With GW (G₀W₀@r²SCAN), we obtain for tetragonal Hg2GeTe4 (I-42m, tetragonal) a theoretical direct band gap of 1.237 eV and a median ħω of optical transitions of 3.799 eV. Measurements on Hg2GeTe4 (I-4) find a band gap of 0.4 eV (polycrystal, Goldsmid-Sharp estimate from the measured Seebeck maximum). With HSE06@PBE, we obtain for fluorite-type SiO2 (Fm-3m) a theoretical direct band gap of 3.616 eV. Measurements on SiO2 (P42/mnm) find an optical gap of 8.75 eV (single crystal, 290 K, optical absorption threshold). With DFT-HSE06, we obtain for AlSiO3 (P-31m) (+1.5% biaxial strain in the (0001) plane, other dimensions held) a theoretical direct band gap of 6.763 eV, a hole effective mass mh* harmonically averaged over directions of 0.783 mₑ, an E_strained − E_unstrained of 6.757 meV per atom and an avg. in-plane stress (+ = tension) of 6.925 GPa. With HSEsol, we obtain for trigonal HfZrGeO6 (P3m1, trigonal) a theoretical direct band gap of 3.695 eV. Calculations on C5H5Br2N (Pca21) (at 6 GPa) with r²SCAN+D3(BJ) yield a theoretical direct band gap of 2.199 eV. Calculations on orthorhombic MgHg2Zn3Te6 (Pmm2, orthorhombic) (under 2 GPa) with DD-RSH-CAM yield a theoretical direct band gap of 1.577 eV. With DFT-HSE06, we obtain for tetragonal Na2SnBrI3 (I4mm, tetragonal) (under 6 GPa) a theoretical direct band gap of 0.330 eV and a hole effective mass mh* harmonically averaged over directions of 0.034 mₑ. Calculations on monoclinic TlCu3Se2 (C2/m, monoclinic) (ε_biax = +3% in the (001) plane, all other strains zero) with r²SCAN50 yield a theoretical direct band gap of 3.416 eV, an E_strained − E_unstrained of 10.19 meV per atom and an avg. in-plane stress (+ = tension) of 2.484 GPa. With HSE06+D3, we obtain for monoclinic TiS2Br2 (C2/m, monoclinic) (cell parameters taken from ZrS2Br2) a theoretical direct band gap of 2.010 eV. With DFT-PBEsol, we obtain for rhombohedral In5GaAlP7 (R3m, rhombohedral) (+2.4% (0001) biaxial strain) a theoretical direct band gap of 0.492 eV. Calculations on C6H16ClN (P31c) (at 2 GPa) with r²SCAN+D4 yield a theoretical direct band gap of 6.968 eV. Calculations on monoclinic Bi3SbO2S4 (Cm, monoclinic) (under 3 GPa) with sX-LDA yield a theoretical direct band gap of 1.503 eV. With RS-DDH, we obtain for ZnGa2S2TeSe (P1) a theoretical direct band gap of 2.411 eV and a median ħω of optical transitions of 6.012 eV. With DFT-HSE06, we obtain for tetragonal Ag2InAsSe4 (I-4, tetragonal) (cell parameters taken from Ag2InAsTe4) a theoretical direct band gap of 1.709 eV. Calculations on monoclinic Ba2BiTaO6 (-3% (010) biaxial strain) with CAM-B3LYP yield a theoretical direct band gap of 6.441 eV. Experimentally, Ba2BiTaO6 (R-3) has a band gap of 3.2 eV (film, 40 nm, optical absorption). Calculations on KCO2H (Cmcm) (-1% biaxial strain in the (100) plane) with DFT-PBEsol yield a theoretical direct band gap of 4.203 eV.